{"compound": "MgCd2ZnSe4", "space_group": "I-4", "method": "r2SCAN+rVV10", "volume [Å³ per atom]": 26.2}
{"compound": "Li2LaTa2O7", "space_group": "I4/mmm", "method": "DFT-r2SCAN", "volume [Å³ per atom]": 12.0, "experimental value": "volume 12.25 Å³/atom (diffraction)"}
{"compound": "γ-germanium nitride", "space_group": "Fd-3m", "method": "r2SCAN+rVV10", "volume [Å³ per atom]": 9.8}
{"compound": "Ca3SbBO3", "space_group": "P63/mmc", "method": "DFT-r2SCAN", "volume [Å³ per atom]": 18.2}
{"compound": "SrSc2Te4", "space_group": "Pnma", "method": "DFT-r2SCAN", "volume [Å³ per atom]": 31.2}
{"compound": "Cr2GeO6", "space_group": "P42/mnm", "method": "r2SCAN+U", "volume [Å³ per atom]": 9.4}
{"compound": "RbLiO", "space_group": "Pnma", "method": "rev-vdW-DF2", "volume [Å³ per atom]": 17.0, "experimental value": "volume 17.11 Å³/atom (diffraction)"}
{"compound": "Cu6MnTaTe8", "space_group": "F-43m", "method": "DFT-r2SCAN", "volume [Å³ per atom]": 26.1}
{"compound": "Al2CS", "space_group": "I-42d", "method": "DFT-r2SCAN", "volume [Å³ per atom]": 15.2}
{"compound": "Aurivillius-phase strontium bismuth tantalate", "space_group": "Cmc21", "method": "DFT-r2SCAN", "volume [Å³ per atom]": 13.8, "experimental value": "volume 13.63 Å³/atom (diffraction)"}
{"compound": "Nb3B3C", "space_group": "Cmcm", "method": "DFT-r2SCAN", "volume [Å³ per atom]": 10.5, "experimental value": "volume 10.47 Å³/atom (diffraction)"}
{"compound": "KPtAg", "space_group": "Imma", "method": "DFT-r2SCAN", "volume [Å³ per atom]": 21.1}
{"compound": "Ba2NbS4", "space_group": "I4/mmm", "method": "DFT-r2SCAN", "volume [Å³ per atom]": 26.3}
{"compound": "Ca2Ge3O8", "space_group": "C2/m", "method": "DFT-r2SCAN", "volume [Å³ per atom]": 11.7}
{"compound": "Sr2VBr6", "space_group": "C2/m", "method": "r2SCAN+U+rVV10", "volume [Å³ per atom]": 31.0}
{"compound": "CuAu-ordered InGaSb2", "space_group": "P-4m2", "method": "HSEsol", "volume [Å³ per atom]": 30.9}
{"compound": "Gd3Cu3Sb4", "space_group": "I-43d", "method": "DFT-r2SCAN", "volume [Å³ per atom]": 22.2}
{"compound": "V2NiAs3", "space_group": "C2/m", "method": "DFT-r2SCAN", "volume [Å³ per atom]": 15.5}
{"compound": "Ba2YInSe5", "space_group": "Cmc21", "method": "r2SCAN+rVV10", "volume [Å³ per atom]": 29.7, "experimental value": "volume 29.37 Å³/atom (153 K, diffraction)"}
{"compound": "MgCoGe2O6", "space_group": "C2/c", "method": "r2SCAN+U", "volume [Å³ per atom]": 11.0}
{"compound": "rock-salt HfC", "space_group": "Fm-3m", "method": "r2SCAN+rVV10", "volume [Å³ per atom]": 12.4}
{"compound": "ZrCr2", "space_group": "Cmcm", "method": "DFT-r2SCAN", "volume [Å³ per atom]": 16.6, "experimental value": "ZrCr2 (Fd-3m): volume 15.65 Å³/atom (diffraction)"}
{"compound": "AgCdGaS3", "space_group": "Cm", "method": "DFT-r2SCAN", "volume [Å³ per atom]": 22.8}
{"compound": "SrCoGa4", "space_group": "Pmma", "method": "DFT-PBEsol", "volume [Å³ per atom]": 17.9}